DFT results

formula	space group	case	experimental value	theory	remark	result
RbAlSiO4	P63	-	-	PET-OMAD-S+D3(BJ) (machine-learned potential)	-	volume 14.7 Å³/atom
marcasite-type OsP<sub>2</sub>	Pnnm	under uniaxial strain of +1.6% in the [010] direction, other dimensions fixed	-	DFT (PBE)	-	lowest optical phonon at the zone centre (negative if imaginary) 149.4 cm⁻¹
In4Se3S	P3m1	-	-	PBE+D3(BJ)	-	hole mass (harmonic mean over directions) 0.173 m_e; shear modulus (Hill average) 13.93 GPa; Young's modulus (Hill average) 35.78 GPa; elastic constant C11 66.38 GPa; elastic constant C12 21.99 GPa
Sc1 Se2 Te2 V1	P-6m2	-	-	WC	-	theoretical band gap 0.00 eV
PtNiGe	Pm	+1.6% biaxial strain in the (010) plane	-	DFT (PBE)	-	theoretical band gap 0.00 eV
Mo1 O4 W1	Cm	under an applied pressure of 3 GPa	-	PBE+D3(BJ)	-	hole mass (harmonic mean over directions) 0.433 m_e
InY2AlN4	P3m1	P3m1 order with 20% unlike pairs	-	DFT (PBEsol)	-	volume 15.3 Å³/atom
I4 Zr1	P2/c	-	-	DFT-LDA	-	volume 38.1 Å³/atom
Cd2 F6 Hg1	P-3m1	(0001) in-plane biaxial strain of -1.5%	-	DFT (r2SCAN)	-	electron effective mass 0.43 m_e
As1 Ga1 In2 P2	P3m1	-	-	PBE+D3(BJ)	-	volume 24.9 Å³/atom
Mo3 S7 Se1 W1	P3m1	ε_[1-100] = -4.5%, uniaxial	-	PBE+D3(BJ)	-	volume 17.1 Å³/atom
Al3 C5 Nb3	P6<sub>3</sub>/mmc	-	-	DFT (PBEsol)	-	density 5.727 g/cm³; mean distance to the nearest neighbour 2.084 Å; lattice constant a 3.246 Å; lattice constant c 26.67 Å; mean distance from the Nb site to its 6 nearest neighbours 2.287 Å
Bi1 Ge2 S5 Sb1	-	nanosheet, biaxial in-plane strain ε = +1.5%	-	DFT (r2SCAN)	doubtful	ionization potential 5.75 eV
WTiO4	Cmmm	+2.4% uniaxial strain along [010]	-	DFT (PBEsol)	-	volume 10.9 Å³/atom
Ca1 Se1 Te1 Zn1	P3m1	-	-	HSE06@PBE	-	theoretical smallest direct gap 2.285 eV
NiAg	P4/mmm	-	-	DFT (PBE)	-	mean Fermi velocity 2.636 10⁵ m/s; shear modulus (Hill average) 44.42 GPa; Young's modulus (Hill average) 119.8 GPa; elastic constant C11 198.7 GPa; elastic constant C12 85.11 GPa; elastic constant C13 116.3 GPa
stannite Cu<sub>2</sub>CdSnSe<sub>4</sub>	I-42m	-	volume = 24.26 Å³/atom (diffraction)	DFT (r2SCAN)	-	volume 24.6 Å³/atom
VPtSe2Te2	P3m1	-	-	DFT-LDA	doubtful: it includes the strain energy of another functional's geometry	formation energy -0.37 eV/atom
Ba2IrO4	I4/mmm	-1.5% uniaxial strain along [100]	unstrained Ba2IrO4 (K2NiF4-type layered perovskite, tetragonal, I4/mmm): a = 4.03, c = 13.333 Å	DFT-LDA	-	lattice constant c 13.09 Å; density 8.712 g/cm³; mean distance to the nearest neighbour 2.164 Å; shortest distance from Ir to its first shell of neighbours 1.944 Å; longest distance from Ir to its first shell of neighbours 2.035 Å; mean transverse strain 0.506 %
Ge1 N4 Si2	Pm	-	-	DFT (PBE)	-	hole mass (harmonic mean over directions) 1.203 m_e
Ir1 Sn2	Fm-3m	under an applied pressure of 4 GPa	-	SevenNet-l3i5 (machine-learned potential)	without LO-TO splitting	highest zone-center phonon 106 cm-1
CuNi7	Fm-3m	-	-	DFT (PBE)	-	magnetic moment 0.50 μB/atom
Ga3 In1 Sb4	P3m1	(0001) in-plane biaxial strain of +3%	-	PET-OMat-S (machine-learned potential)	-	energy relative to the unstrained cell 15.45 meV/atom; mean in-plane stress, positive in tension 2.463 GPa
W3ReS2Se6	P3m1	-	-	PBE+D3(BJ)	-	density 9.304 g/cm³; mean distance to the nearest neighbour 2.491 Å; lattice constant a 3.229 Å; lattice constant c 25.21 Å; mean distance from the Re site to its 6 nearest neighbours 2.528 Å